Calculations on CaAu<sub>2</sub>AgZn<sub>2</sub> [P-3m1] (-3% biaxial strain parallel to (0001), zero out-of-plane strain) with r2SCAN meta-GGA yield an average distance from each atom to its closest neighbor of 2.656 Å, a d<sub>min</sub>(Ag–first shell) of 2.797 Å and a longest Ag bond length in the first coordination shell of 3.324 Å.
Calculations on Ir<sub>2</sub>AgZn<sub>4</sub> [Cmmm] with SevenNet-l3i5 (machine-learned potential) (remark: without LO-TO splitting) yield a top zone-centre optical mode of 239 cm-1.
Calculations on B2 PdAl ([110]–[001] shear strain: +3.38%) with DFT (PBEsol) yield a N(E) within ~0.2 eV of E<sub>F</sub> of 0.315 states/eV per atom, an average Fermi velocity of 10.38 10⁵ m/s, an E<sub>strain</sub> of 4.671 meV per atom and a shear stress σ<sub>s</sub> of 3.216 GPa.
With OFR2, we obtain for Ru<sub>5</sub>Ni [P-6m2] a N(E) within ~0.2 eV of E<sub>F</sub> of 0.963 states/eV per atom.
In the lab, InNbO4 (P2/c) shows a volume of 11.96 Å³/atom (diffraction). Calculations on InNbO<sub>4</sub> [C2/m] with r2SCAN meta-GGA yield a volume of 14.3 Å^3/atom.
With DFT (PBEsol), we obtain for LaGaAl [P6<sub>3</sub>/mmc] a ρλ perpendicular to the c-axis of 15.32 10⁻¹⁶ Ω m², a ρ<sub>0</sub> × λ (∥ c) of 23.15 10⁻¹⁶ Ω m², a ν<sub>H</sub> of 0.201, a v<sub>L</sub> (polycrystal) of 5.035 km/s, a polycrystalline shear wave velocity of 3.082 km/s and a θ<sub>D</sub> from elastic constants of 352.2 K.
With MACE-MPA-0 (machine-learned potential), we obtain for K2RuO2Cl4 [I4/mmm] a bulk modulus K of 12 GPa.
With r2SCAN meta-GGA, we obtain for HIrS2 [P3m1] a CBM effective mass of 0.46 m_0.
Calculations on In<sub>4</sub>GaAs<sub>4</sub>Sb [I-4m2] (+0.75% isotropic strain within the (001) plane) with DFT (PBEsol) yield a volume of 28.4 Å^3/atom.
Calculations on AlB<sub>2</sub>N<sub>3</sub> [P6<sub>3</sub>mc] (-1% isotropic strain within the (0001) plane) with r2SCAN meta-GGA yield a theoretical smallest direct gap of 5.637 eV.
With r2SCAN meta-GGA, we obtain for Sr<sub>2</sub>RuGa [R3m] (+1.5% biaxial strain parallel to (0001), zero out-of-plane strain) an average distance from each atom to its closest neighbor of 2.881 Å, a d<sub>min</sub>(Ru–first shell) of 2.504 Å and a longest Ru bond length in the first coordination shell of 2.504 Å.
Calculations on NaLi2YP2 [P-3m1] (on the lattice of NaLi2YAs2) with SCAN yield a theoretical electronic band gap of 0.87 eV.
Calculations on SrBiS<sub>2</sub>Cl [C2/m] with EV93 yield a hole effective mass (harmonic mean over directions) of 2.770 m_0.
Calculations on Sc4AsP2Bi [P2/m] with HSE06 hybrid DFT yield a N(E) within ~0.4 eV of E<sub>F</sub> of 0.123 states/eV per atom and a largest normal-mode wavenumber at the simulation cell's Brillouin-zone center of 318.9 cm-1.
With HSE12s, we obtain for Li<sub>2</sub>Cu [I4/mmm] (remark: without LO-TO splitting) a top zone-centre optical mode of 328 cm-1.
Calculations on Mg<sub>4</sub>Pt<sub>3</sub>AuAl<sub>2</sub> [C2] with PET-OMat-S (machine-learned potential) yield a ΔH<sub>f</sub> of -0.76 eV atom⁻¹.
With HSE06 hybrid DFT, we obtain for GdB6 [Pm-3m] a magnetization M of 1.01 μB per atom.
Calculations on TiCu<sub>2</sub>Ga [Fm-3m] with r2SCAN meta-GGA yield an electrical resistivity at 300 K of 18.2 micro-ohm cm.
With r2SCAN+D3(BJ)-ATM, we obtain for K3LuNb2O8 [P-3m1] a volume of 16.9 Å^3/atom.
With PET-MAD-S 1.6 (machine-learned potential), we obtain for HfRhPt [P6<sub>3</sub>/mmc] a lowest zone-center optical phonon frequency (negative if imaginary) of 60.47 cm-1.
With DFT (PBEsol), we obtain for La<sub>2</sub>O<sub>2</sub>ClI [P4mm] a ΔH<sub>f</sub> of -3.10 eV atom⁻¹.
With r2SCAN meta-GGA, we obtain for HgGa<sub>4</sub>P<sub>4</sub>Te [R3m] a ΔH<sub>f</sub> of -0.36 eV atom⁻¹.
Calculations on beta-cristobalite-type GeO2 [I-42d] (+2.4% uniaxial strain along [001], other dimensions held) with HSE06 hybrid DFT yield an average distance from each atom to its closest neighbor of 1.739 Å, a d<sub>min</sub>(O–first shell) of 1.739 Å and a longest O bond length in the first coordination shell of 1.739 Å.
Calculations on Cd5STe4 [I-4m2] with DFT (PBEsol) yield a ΔH<sub>f</sub> of -0.40 eV atom⁻¹.